{"compound": "C1 Cu1 La1 N2 S1", "space_group": "#63", "method": "HSEsol", "V/N [Å³ per atom]": 18.9}
{"compound": "α-Zn3(PO4)2", "measured": "volume = 12.80 Å³/atom (diffraction)", "method": "DFT-r2SCAN", "V/N [Å³ per atom]": 12.9}
{"compound": "CrNbF6", "space_group": "I4/mmm", "measured": "volume = 16.22 Å³/atom (293 K, diffraction)", "method": "PBE+U", "V/N [Å³ per atom]": 18.0}
{"compound": "KURuO6", "space_group": "F-43m", "method": "DFT-r2SCAN", "V/N [Å³ per atom]": 14.3}
{"compound": "B8 Os1 V1", "space_group": "#18", "method": "DFT-PBE", "V/N [Å³ per atom]": 8.0}
{"compound": "GdHTe", "space_group": "P63/mmc", "method": "DFT-r2SCAN", "V/N [Å³ per atom]": 20.2}
{"compound": "Co1 Ni1 O5 P1", "space_group": "#15", "method": "r²SCAN+U", "V/N [Å³ per atom]": 10.6}
{"compound": "Th2Ge", "space_group": "I4/mcm", "method": "DFT-r2SCAN", "V/N [Å³ per atom]": 28.0}
{"compound": "CsFeSiO4", "space_group": "P31c", "method": "r²SCAN+U", "V/N [Å³ per atom]": 17.2}
{"compound": "F5 I1 Na1 Ru1", "space_group": "#2", "method": "r²SCAN+rVV10", "V/N [Å³ per atom]": 16.4}
{"compound": "Ag5 S4 Sb1", "space_group": "#36", "measured": "volume = 21.06 Å³/atom (diffraction)", "method": "r²SCAN+rVV10", "V/N [Å³ per atom]": 20.6}
{"compound": "RbBe2F5", "space_group": "P321", "measured": "RbBe2F5 (P1): volume = 14.31 Å³/atom (diffraction)", "method": "DFT-r2SCAN", "V/N [Å³ per atom]": 14.4}
{"compound": "Fe1 Na1 Se2", "space_group": "#26", "method": "DFT-r2SCAN", "V/N [Å³ per atom]": 26.8}
{"compound": "ordered ZrI1.25Br0.75", "space_group": "#6", "method": "HSEsol", "V/N [Å³ per atom]": 30.6}
{"compound": "Fe1 O6 Sc1 Zn3", "space_group": "#160", "method": "r²SCAN+U", "V/N [Å³ per atom]": 11.6}
{"compound": "Mo1 Ni1 P1", "space_group": "#189", "measured": "volume = 12.24 Å³/atom (diffraction)", "method": "DFT-r2SCAN", "V/N [Å³ per atom]": 12.1}